full-Heusler Sr2AuBi was studied in HSE06 with spin-orbit coupling, where its theoretical electronic band gap equals 0.39 eV.
Ca3Ti2O6 [C2/m, No. 12] was studied in r2SCAN+U, where its formation energy equals -3.13 eV/atom.
Within r2SCAN+rVV10, InZr3N5 [P-1, No. 2] is found to have a density of 6.28 g cm⁻³, an energy relative to competing phases of 65 meV per atom and a crystal binding energy relative to isolated atoms of 6.38 eV/atom.
Sr2Sc2O5 [Pbam] was studied in r2SCAN meta-GGA, where its density equals 4.44 g cm⁻³, its energy relative to competing phases equals 50 meV per atom and its crystal binding energy relative to isolated atoms equals 6.32 eV/atom.
Within HSE06 hybrid DFT, delafossite CuCoO2 is found to have a cell volume per atom of 9.8 Å³ per atom. When it is measured, the volume is 10.05 Å³/atom (diffraction).
Within r2SCAN+rVV10, Mg3NiSb [P4/nmm, No. 129] is found to have a density of 3.99 g cm⁻³, an energy relative to competing phases of 121 meV per atom, a crystal binding energy relative to isolated atoms of 2.81 eV/atom and a Fermi-level density of states of 0.30 per eV per atom.
AlVO(BO3) [P21/c] was studied in r2SCAN+U, where its G equals 100 GPa and its E equals 254 GPa.
CoAgSnGe2 [P-42_1m, No. 113] was studied in r2SCAN meta-GGA, where its cell volume per atom equals 17.4 Å³ per atom.
Within r2SCAN meta-GGA, Ca2La2O5 [C2/m, No. 12] is found to have a formation energy of -3.41 eV/atom.
Within r2SCAN meta-GGA, ZrNbMn3Si [P-3m1, No. 164] is found to have a density of 7.08 g cm⁻³, an energy relative to competing phases of 61 meV per atom, a crystal binding energy relative to isolated atoms of 4.76 eV/atom and a Fermi-level density of states of 0.61 per eV per atom.
TiIn2C [P4/nmm, No. 129] was studied in r2SCAN meta-GGA, where its formation energy equals -0.31 eV/atom.
FePdSbO5 [P2/m] was studied in r2SCAN+U+rVV10, where its site magnetic moment (max.) equals 3.99 μ_B, its μ0M equals 0.00 T and its energy by which FM order is favored over the best competing order equals -29 meV per magnetic atom.